crystal	space group	case	experimental value	method	remark	result
GeO2Zn	No. 99	-	-	rev-vdW-DF2	-	calculated band gap 1.46 eV
CHf2N4Ti3	No. 160	-	-	DFT (PBE)	-	electronic density of states near the Fermi level (within about 0.2 eV) 0.373 states/eV per atom
rutile-type zirconium oxide	No. 136	-	-	rigid-ion Morse (force field)	-	elastic stiffness constant C44 119.2 GPa
Se5SnW	No. 107	-	-	DFT (r2SCAN)	-	electronic density of states near the Fermi level (within about 0.2 eV) 0.389 states/eV per atom
rubidium iron tetrafluoride	No. 59	-	RbFeF4 (Pbcm): volume 15.30 Å³/atom (diffraction)	PBE+U	-	cell volume per atom 16.2 A^3/atom
CK	No. 216	-	-	DFT (PBEsol)	-	electronic density of states near the Fermi level (within about 0.2 eV) 3.417 states/eV per atom; mean Fermi speed 0.861 10⁵ m/s; total energy with respect to the I41/acd structure 2883 meV per atom
CuPt-ordered AlAs2Ga	-	at 0.5 GPa	-	DFT (PBE)	without LO-TO splitting	ω_max(Γ) 351 1/cm
H6Mg2Os	No. 225	-	-	GW (G₀W₀@PBE)	-	calculated direct gap Eg,dir 4.673 eV
CrFePbO5	C2/m	-	-	DFT (r2SCAN)	-	max. atomic spin moment ms 3.620 μ_B
SrTi2HfO6	P4/mmm	-	-	LAK	-	electronic density of states near the Fermi level (within about 0.2 eV) 0.489 states/eV per atom
Hg4S7SeZn4	No. 156	-	-	HSE06@PBE	-	calculated direct gap Eg,dir 1.008 eV
As2EuPd2	No. 123	-	-	DFT (PBE)	-	net magnetization 1.37 Bohr magnetons per atom
Al2B2N3P	Cm	-	-	DFT (r2SCAN)	-	electronic density of states near the Fermi level (within about 0.2 eV) 0.116 states/eV per atom
tungsten telluride	-	two-dimensional crystal, +1% biaxial strain in its plane	-	DFT (PBEsol)	without LO-TO splitting	ω_max(Γ) 247 1/cm
MgO2Sn	-	two-dimensional crystal, +3% uniaxial strain along a shortest lattice vector, other dimensions held	-	DFT (PBE)	-	calculated direct gap Eg,dir 3.084 eV
Ba2HfMnO6	No. 123	-	-	DFT (PBE)	not the ground state	net magnetization 0.30 Bohr magnetons per atom